Simulation summary

TM run on Sr8MgIn2 in Immm, No. 71, (010) surface plane, thickness t = 9.6 Å (remark: doubtful: it includes the strain energy of another functional's geometry) finished: E_surf = 0.56 J/m^2
EV93 run on Hf4TiZn5 in P4/mmm, No. 123 finished: calculated band gap = 0.00 eV
PBEsol run on MgMnGe, (100)-oriented slab, ≈8 Å thick, Mg → In substitution at the outermost Mg sites finished: net magnetization = 0.81 μ_B/atom
SCAN run on SrCaSb2O2Se3 in Cm finished: mean atomic volume = 22.9 Å3/atom
vdW-DF-cx run on MoCu3Se4 in P-43m, neutral Cu-on-Se antisite, 32-atom cell finished: electronic density of states near the Fermi level (within about 0.4 eV) = 0.609 states/eV per atom
PBEsol+DMFT run on L21 TiCu2Al, vanadium substituting for Ti, 12.5% V doping finished: maximum PM-phase persistent d-shell moment = 1.626 Bohr magnetons, instantaneous d-shell moment (maximum over sites) = 2.480 Bohr magnetons
r2SCAN-L run on La2Ir3PdSi4 in P-4m2, No. 115 finished: electronic density of states near the Fermi level (within about 0.4 eV) = 0.604 states/eV per atom
PBEsol run on Ba3As in R-3m, No. 166, (11-20) surface plane, thickness t = 6.9 Å finished: E_vac − E_F = 2.49 eV
r2SCAN+rVV10 run on OsRuFe2P4 in Pm, No. 6 finished: electronic density of states near the Fermi level (within about 0.4 eV) = 0.373 states/eV per atom, spin polarisation in the vicinity of the Fermi level = -7.99 %, largest atomic spin magnetic moment = 0.516 Bohr magnetons
HSE06 run on Zr3ZnN in Cmcm, No. 63 finished: electronic density of states near the Fermi level (within about 0.4 eV) = 0.506 states/eV per atom
PET-OMat-S (machine-learned potential) run on Zr5Ti4Ir4 in I4/m, No. 87, (110) surface plane, thickness t = 7.5 Å finished: E_surf = 1.95 J/m^2
PBEsol run on Al2MnWO8 in Cmmm, No. 65 (remark: without LO-TO splitting) finished: ω_max(Γ) = 873 cm⁻¹
HSE12 run on hexagonal ZrO in P-62m, (10-11) surface, 7.8 Å film finished: calculated band gap = 0.00 eV
HSE03 run on NbPt3, (100) film, about 9 Å thick, with Ni for the outermost Pt finished: calculated band gap = 0.00 eV
r2SCAN run on PbSnSSe in P2_1/m, No. 11, (010) surface plane, thickness t = 6.3 Å finished: conduction band minimum below the vacuum level = 3.84 eV
HSE06 run on BaSrAu2Sn in C2, No. 5 finished: calculated band gap = 0.00 eV
PBEsol run on Mn13Si3 in Pm-3m, No. 221, neutral Si_{Mn} defect (site 2 of 4), simulation box of 32 atoms finished: electronic density of states near the Fermi level (within about 0.4 eV) = 1.058 states/eV per atom, spin polarisation in the vicinity of the Fermi level = 48.73 %, net spin magnetic moment per cell = 11.09 Bohr magnetons, largest atomic spin magnetic moment = 2.110 Bohr magnetons
r2SCAN run on Cs3KSc4Te8 in Imm2, No. 44 finished: mean interatomic distance between potassium and its 6 nearest neighbouring atoms = 3.627 Å
r2SCAN+D3(BJ)-ATM run on BaIn2Te4 in P4/nbm, No. 125, (101) surface plane, thickness t = 13.6 Å finished: ionization potential (IP) = 5.43 eV
HSE06 run on Zn7S5Se2 in Imm2, No. 44, neutral V_{S} defect (site 1 of 3), simulation box of 28 atoms finished: calculated largest energy gap near the Fermi level = 2.398 eV, calculated HOMO-LUMO energy gap ΔE_HL = 2.398 eV
r2SCAN+SOC run on Mg2ScPd2 in P-3m1, (10-11) surface, 12.7 Å film (remark: doubtful: it includes the strain energy of another functional's geometry) finished: E_surf = 1.10 J/m^2
r2SCAN run on L10 FeNi in P4/mmm, No. 123 finished: electronic density of states near the Fermi level (within about 0.2 eV) = 0.572 states/eV per atom, ⟨v_F⟩ = 5.239 10⁵ m/s, spin polarisation in the vicinity of the Fermi level = -50.93 %, largest atomic spin magnetic moment = 2.841 Bohr magnetons [experimental value: FeNi (alloy, Fm-3m): ordered moment = 2.6 μB (for Fe, neutron diffuse scattering)]
r2SCAN+rVV10 run on MoPt4 in C2/m, No. 12, Zn_{Pt} defect, 1 of 24 replaced finished: electronic density of states near the Fermi level (within about 0.4 eV) = 0.734 states/eV per atom
r2SCAN run on V2RhGa in I4/mmm, No. 139, (100) surface plane, thickness t = 6.2 Å finished: E_vac − E_F = 4.58 eV